Benchmark for Eu3Ga2P4 (C2/c)

Volume
- calculated, PBE+U: 24.62 Å³/atom
- calculated, DFT (r2SCAN): 23.54 Å³/atom
- lab: 24.00 Å³/atom (90 K, diffraction)